First-principles data

trigonal Te, biaxially strained by +3% in the (0001) plane, cell otherwise fixed / DFT (LDA) (remark: without LO-TO splitting) / highest optical phonon frequency at Γ: 126 cm-1 [experimental value: unstrained Te (P3221): highest zone-centre phonon = 141 cm⁻¹ (Raman at room temperature)]
HfTi3O8 [P2, monoclinic] / GW (G0W0@PBEsol) / computed bandgap energy: 4.47 eV
TiMoIrAg [Pmm2, orthorhombic] / DFT-PBE (remark: doubtful: it includes the strain energy of another functional's geometry) / E_form: -0.02 eV per atom
ScInN2 [R-3m, rhombohedral] / DFT-PBE / static ε_r: 48.7
Ti4MoAl3 [Cm, monoclinic] / DFT-r2SCAN / computed bandgap energy: 0.00 eV
Rb2Na2PCl [R-3m, rhombohedral] / DFT-PBEsol (remark: doubtful) / average DOS within approximately ±0.2 eV of the Fermi level: 0.249 states/eV per atom
kesterite Cu2ZnSnSe4 [I-4], +2% biaxial strain in the (100) plane / SevenNet-0 (machine-learned potential) / E_strained − E_unstrained: 2.675 meV per atom / direction-averaged in-plane stress σ_ip (positive for tension): 0.891 GPa
Ni6BSi2 [P-62m, hexagonal] / DFT-PBE / a: 6.131 Å / length of lattice vector c: 2.858 Å / D_calc: 7.482 g/cc / mean nearest-neighbour (NN) spacing: 2.237 Å [experimental value: a = 6.105, c = 2.875 Å (Fe2P type (C22))]
Rb2PtI6 [Fm-3m] / SevenNet-l3i5 (machine-learned potential) / cell volume per atom: 42.7 Å³ per atom [experimental value: volume = 39.20 Å³/atom (diffraction)]
beta-Si3N4 [P63/m], -0.75% biaxial strain in the (0001) plane / HSE06@PBE / computed E_g^dir: 5.904 eV [experimental value: unstrained Si3N4 (cubic spinel, Fd-3m): band gap = 4.8 eV (powder, soft X-ray absorption and emission spectroscopy)]
LaBi2AlO6 [R3, rhombohedral] / DFT-PBE / electron effective mass m*: 0.83 mₑ
WMoTe4 [P-6m2] / PBE+D3(BJ) / bulk modulus K: 48 GPa
NaAuTe [P63/mmc, hexagonal], ε_[0001] = +0.5%, uniaxial / B3LYP / computed bandgap energy: 0.58 eV
SnSi5Ge6 [P3m1, trigonal], under biaxial strain of +1.5% in the (0001) plane / DFT-r2SCAN / E_strained − E_unstrained: 5.905 meV per atom / direction-averaged in-plane stress σ_ip (positive for tension): 2.758 GPa
AlBNSb [P-6m2] / DFT (LDA) / stiffness matrix element C44: 6.36 GPa
TaMoS2Se2 [P3m1] / rev-vdW-DF2 / average DOS within approximately ±0.2 eV of the Fermi level: 0.440 states/eV per atom